Simulation summary

* GeTi₃O₈ (space group P312, no. 149), -4.5% uniaxial strain along [0001], other dimensions held: PBEsol lowest ω_opt(Γ) (< 0 if imaginary) -70.28 cm-1
* Li4NBr (space group P-43m): PBEsol lowest ω_opt(Γ) (< 0 if imaginary) 71.39 cm-1, optical anisotropy Δn (ne − no) 0.000
* SnO₂ (space group P6₂22, no. 180): r2SCAN lowest ω_opt(Γ) (< 0 if imaginary) -90.42 cm-1, direction-averaged optical dielectric constant 2.767, directionally averaged long-wavelength refractive index 1.663, optical anisotropy Δn (ne − no) 0.017 [observed: SnO2 (P42/mnm): electronic permittivity = 4.05 (average over crystal directions), refractive index = 2.1; SnO2 (cassiterite (rutile), P42/mnm): size of the birefringence = 0.097 (at 589 nm)]
* RuCoAl₂ (space group P4/mmm, no. 123), +4.5% shear strain between [110] and [001]: PBEsol lowest ω_opt(Γ) (< 0 if imaginary) 181.6 cm-1
* CaHgF₄ (space group Cmmm, no. 65): PBE (remark: doubtful) lowest ω_opt(Γ) (< 0 if imaginary) 72.08 cm-1
* NbTa₂O₆ (space group P3̄m1, no. 164), +2.4% biaxial strain in the (0001) plane, other dimensions held: CHGNet 0.3.0 (machine-learned potential) lowest ω_opt(Γ) (< 0 if imaginary) 44.31 cm-1
* MgZn₂HgSe₄ (space group Pmm2, no. 25): PBE+D3(BJ) lowest ω_opt(Γ) (< 0 if imaginary) 19.52 cm-1
* Ge₃C (space group P3m1, no. 156): r2SCAN lowest ω_opt(Γ) (< 0 if imaginary) 74.21 cm-1
* Ag₅NiSn₂ (space group Pmm2, no. 25): PBEsol lowest ω_opt(Γ) (< 0 if imaginary) 45.77 cm-1
* ordered Hf₀.₇₅Zr₀.₂₅O₂ (space group P4̄2m, no. 111): PBEsol lowest ω_opt(Γ) (< 0 if imaginary) 83.01 cm-1
* CuSn₄ (space group Ccce, no. 68): PET-MAD-S 1.6 (machine-learned potential) (remark: doubtful) lowest ω_opt(Γ) (< 0 if imaginary) 19.04 cm-1
* BiSbSe₂Te, nanosheet, +2% biaxial strain in its plane: PBE lowest ω_opt(Γ) (< 0 if imaginary) 42.05 cm-1
* Mn₂Fe₅ (space group R3̄m, no. 166): MEAM (force field) lowest ω_opt(Γ) (< 0 if imaginary) 44.59 cm-1
* RbYS₂ (space group R3̄m, no. 166): PBEsol lowest ω_opt(Γ) (< 0 if imaginary) 78.32 cm-1
* KCuAgI₃ (space group Pmm2, no. 25): PBE+D3 lowest ω_opt(Γ) (< 0 if imaginary) 21.91 cm-1
* ScGaN2 (space group R-3m), on the lattice of ScAlN2: rev-vdW-DF2 lowest ω_opt(Γ) (< 0 if imaginary) 142.0 cm-1